crystal	symmetry	system	experiment	method	remark	result
RbCO3	R-3c, #167	-	RbCO3 (P21/c): volume 15.37 Å³/atom (diffraction)	HSE06	-	V/N 20.8 Å^3/atom
CaMgPd2Si2	P-3m1	on the lattice of CaMgPd2Ga2	-	PBEsol	-	electronic density of states near the Fermi level (within about 0.2 eV) 0.432 states/eV per atom; polarization-averaged intraband plasma energy 5.315 eV; Drude ħω_p (ab-plane component) 6.109 eV; c-axis Drude plasma frequency 3.178 eV; orientation-averaged ρλ product 12.50 10⁻¹⁶ Ω m²; (ρλ)_ab 9.870 10⁻¹⁶ Ω m²
RaAuSeF	P4/nmm, #129	-1.5% biaxial strain parallel to (110)	-	r²SCAN	without LO-TO splitting	top zone-centre optical mode 248 cm-1
NbRhSi	F-43m, #216	-	-	LMBJ	-	computed Eg^dir 0.826 eV
AlB2N3	Imm2, #44	-1.5% strain along the [010] axis, no transverse cell relaxation	-	PET-OMAD-S (machine-learned potential)	-	strain energy per atom 3.304 meV atom⁻¹; uniaxial stress (+ tensile, − compressive) -9.960 GPa
InAl3SbAs3	P3m1	-3% biaxial strain in the (10-10) plane	-	PET-OMat-S (machine-learned potential)	-	V/N 25.6 Å^3/atom
Sc4HfZrCo6	I4/mmm, #139	-	-	HSEsol	-	electronic density of states near the Fermi level (within about 0.4 eV) 0.342 states/eV per atom; near-EF spin polarization 24.99 %; maximum local spin moment 1.441 μB; E_mix (ref. Sc2ZrCo3 and Sc2HfCo3, both P4/mmm) 0.107 meV atom⁻¹
HfOSe	P4/nmm	on the lattice of HfOS	-	MS0	-	computed band gap 0.74 eV
Sr2CaIn3Bi6	C2/m	-	-	r²SCAN	-	electronic density of states near the Fermi level (within about 0.4 eV) 0.432 states/eV per atom; Hill shear modulus 14.40 GPa; aggregate Young's modulus Y (VRH) 38.39 GPa; max. Γ phonon freq. (computed cell) 153.2 cm-1; E_mix (ref. SrInBi2 and CaInBi2, both P4/mmm) -0.192 meV atom⁻¹; ν_VRH 0.333
Ti2TaWN4	I4/mmm, #139	-	-	HISS+SOC	-	electronic density of states near the Fermi level (within about 0.2 eV) 0.336 states/eV per atom
SrSiP2	I-42d	-	-	PBEsol	-	directional harmonic mean hole mass ⟨1/mh*⟩⁻¹ 0.379 mₑ; Hill shear modulus 27.54 GPa; aggregate Young's modulus Y (VRH) 71.46 GPa; elastic stiffness c11 139.5 GPa; elastic stiffness c12 57.32 GPa; elastic stiffness c13 35.76 GPa
Mg2GeSiN4	I-4, #82	-	-	PBEsol	-	min. optical phonon freq. at Γ (imag. as negative) 264.3 cm-1; relative permittivity εr (electronic contribution, averaged over directions) 4.817; polarization-averaged long-wavelength refractive index 2.195; refractive index difference ne − no 0.082